Ni2CoSb (space group P4/mmm), Si incorporated on the Sb sublattice, substituted fraction x = 1/8
functional: r2SCAN meta-GGA
cell parameter a: 3.624 angstrom
cell parameter along the c axis: 3.703 angstrom
average distance from the dopant site to its 12 nearest neighbors: 2.496 angstrom
relative variation of the volume per atom: -2.032 %

Co4FeNb (space group F-43m), neutral Co-on-Fe antisite defect, relative to the pure elements, supercell of 24 atoms
functional: MACE-MPA-0 (machine-learned potential)
E_f: 0.30 eV

UPTe (space group I4/mmm)
functional: PBEsol+SOC
remark: doubtful
average DOS within approximately ±0.4 eV of the Fermi level: 1.683 states/eV per atom
highest spin moment of any atom: 0.969 μ_B
maximum absolute local orbital moment: 1.474 μ_B
measured: ordered moment 1.44 μB (for U, 4.2 K, neutron powder diffraction)

FeNaGe2O6 pyroxene, neutral Fe monovacancy, relative to the pure elements, supercell of 40 atoms
functional: r2SCAN+rVV10
remark: not the ground state; doubtful: it includes the strain energy of another functional's geometry
E_f: 7.29 eV

ScPt2Si2 (space group P4/nmm), Ta substituting for Sc, 1 in 8
functional: WC
average DOS within approximately ±0.4 eV of the Fermi level: 0.389 states/eV per atom

NbHfAlO6 (space group P4_2nm)
functional: DFT-LDA
average electron effective mass: 1.13 mₑ

Ta2Sn3SSe9 (space group P3m1)
functional: HSE06+D3(BJ)
average DOS within approximately ±0.4 eV of the Fermi level: 0.222 states/eV per atom

PdLiH (space group P4/mmm)
functional: r2SCAN+SOC
remark: doubtful: it includes the strain energy of another functional's geometry
heat of formation: -0.40 eV atom⁻¹

Al2Ga3P4Sb (11-20) (space group R3m), slab thickness = 5.9 Å
functional: SCAN+rVV10
remark: doubtful: it includes the strain energy of another functional's geometry
surface energy per unit area: 0.94 J/m²

Ag4TeO5 (001) (space group I4/m), slab thickness = 5.9 Å
functional: HSE06 hybrid DFT
calculated electronic band gap: 1.01 eV

ThK4O4 (space group C2/m), neutral K monovacancy (5-fold site), supercell size: 27 atoms
functional: BEEF-vdW
calculated largest spacing between adjacent energy levels near the Fermi level: 1.127 eV
calculated E_gap (HOMO-LUMO): 0.036 eV

Zn3Cd4SeTe6 (space group R3m), Bi incorporated on the Te sublattice (site 3 of 6), substituted fraction x = 1/18
functional: SOGGA
remark: doubtful: it includes the strain energy of another functional's geometry
substitutional energy: 1.81 eV

ZnAlPS, (11-20) film, about 13 Å thick (on the ordered crystal's own axes), with Sb for the outermost P
functional: sX-LDA
calculated electronic band gap: 1.88 eV

double perovskite ReZnBa2O6, Pb incorporated on the Ba sublattice, substituted fraction x = 1/8
functional: HSE06 hybrid DFT
calculated largest spacing between adjacent energy levels near the Fermi level: 1.745 eV
calculated E_gap (HOMO-LUMO): 0.758 eV
cell spin magnetic moment: 4 μ_B
highest spin moment of any atom: 0.779 μ_B

SnRuSc2 (110) (space group P4/mmm), slab thickness = 9.1 Å
functional: SCAN+rVV10
vacuum work function: 4.09 eV

GaFeZr4 (space group P4/mcc)
functional: r2SCAN meta-GGA
calculated electronic band gap: 0.00 eV

SrMgGe3 (space group Cmcm), (110) surface, 8.5 Å film
functional: r2SCAN meta-GGA
mean NN distance: 2.674 angstrom
vertical distance between the film's topmost and bottommost nuclei: 7.174 angstrom
minimum nearest-neighbour distance: 2.451 angstrom

CrMo2TaN2 (space group P4mm), neutral Ta-on-Cr antisite defect, supercell size: 24 atoms
functional: HSE06 hybrid DFT
average DOS within approximately ±0.4 eV of the Fermi level: 0.252 states/eV per atom
spin polarization near E_F: 5.27 %
cell spin magnetic moment: 7.342 μ_B
highest spin moment of any atom: 2.901 μ_B

In2Cu3Pd3 (space group Pmmm), Pt incorporated on the Pd sublattice (site 2 of 3), substituted fraction x = 1/12
functional: GAM
remark: doubtful: it includes the strain energy of another functional's geometry
substitutional energy: 0.01 eV

Zn2Cu2PdTi2 (space group R-3m), neutral Pd-on-Zn antisite defect, relative to the pure elements, supercell of 28 atoms
functional: SOGGA
remark: doubtful: it includes the strain energy of another functional's geometry
E_f: -0.09 eV

Pt4IrMg5 (space group P4/mmm), neutral Mg-on-Pt antisite defect (next to 8 Mg and 6 Pt), supercell size: 40 atoms
functional: r2SCAN meta-GGA
average DOS within approximately ±0.4 eV of the Fermi level: 0.335 states/eV per atom

InAl3Ge4O14 (space group R-3m)
functional: MACE-MPA-0 (machine-learned potential)
Debye temperature Θ_D from the average sound velocity: 516.4 K

InPt2U2 (100) (space group P4/mbm), slab thickness = 7.7 Å
functional: PET-OMat-S (machine-learned potential)
remark: not the ground state
surface energy per unit area: 1.43 J/m²

Pt2SnBi (space group P-6m2)
functional: SevenNet-l3i5 (machine-learned potential)
atomic volume: 22.5 Å³/atom